rhombohedral Bi2Se3 in R-3m was studied in LDA, where its volume equals 27.9 Å³/atom. Experimentally, it has a volume of 28.38 Å³/atom (diffraction).
LiGaAsI in R3m was studied in PBE, where its volume equals 27.9 Å³/atom.
In4Ga4P2SbAs5 in No. 42 was studied in PET-OMat-S (machine-learned potential), where its volume equals 26.6 Å³/atom.
InGa3P4 in P3m1 was studied in PBE, where its volume equals 22.2 Å³/atom.
Within PET-OMAD-S (machine-learned potential), SrZn4Cu in No. 65 is found to have a volume of 17.2 Å³/atom.
cubic GeTe in Fm-3m was studied in PBEsol, where its volume equals 25.5 Å³/atom. Measurements on it find a volume of 27.27 Å³/atom (diffraction).
Within PBE, MgZn3Sn2O8 in Pm is found to have a volume of 12.0 Å³/atom.
Within PET-OMat-S (machine-learned potential), Pt4GeSi3 in No. 6 is found to have a volume of 15.7 Å³/atom.
FeSi-type ruthenium monosilicide in No. 198 was studied in PBEsol, where its volume equals 12.9 Å³/atom.
Within PET-OMAD-S (machine-learned potential), SnSi3Ge4 in I-42m is found to have a volume of 22.8 Å³/atom.
TeSe8 in No. 1 was studied in SevenNet-l3i5+D3(BJ) (machine-learned potential) (remark: doubtful: it relaxed to a cell whose proportions differ from the given one's by over 8%), where its volume equals 26.0 Å³/atom.
Ta12SnGeSi2 in No. 202 was studied in PBEsol, where its volume equals 16.9 Å³/atom.
SnPbSi3Ge5 in Cm was studied in LAK, where its volume equals 25.7 Å³/atom.
Within PBE+D3(BJ), CuSnO2 in No. 99 is found to have a volume of 15.3 Å³/atom.
HfZrSe2Te2 in No. 10 was studied in r2SCAN+D3(BJ), where its volume equals 28.4 Å³/atom.
SnGe3 in No. 160 was studied in PBEsol, where its volume equals 25.8 Å³/atom.
In2GaAlS6 in No. 8 was studied in PET-MAD-S 1.6 (machine-learned potential), where its volume equals 22.3 Å³/atom.
Within PBE, In3AlAsP2Sb in No. 46 is found to have a volume of 27.9 Å³/atom.
Within r2SCAN, CaN2 (calcium diazenide) in No. 139 is found to have a volume of 12.7 Å³/atom.
Li5Cl3Br2 in No. 166 was studied in LDA, where its volume equals 16.7 Å³/atom.
Within PBEsol, B2 MgAu in No. 221 is found to have a volume of 17.3 Å³/atom. In the lab, it shows a volume of 17.31 Å³/atom (diffraction).
Within PBE, In in I4/mmm is found to have a volume of 27.1 Å³/atom. In experiments on In (I4/mmm), the volume is 26.14 Å³/atom (diffraction).
K2Ba3Sr3 in No. 160 was studied in PBE, where its volume equals 62.6 Å³/atom.
Within PBE, BaSrTi2O6 (BST50) in No. 160 is found to have a volume of 12.8 Å³/atom.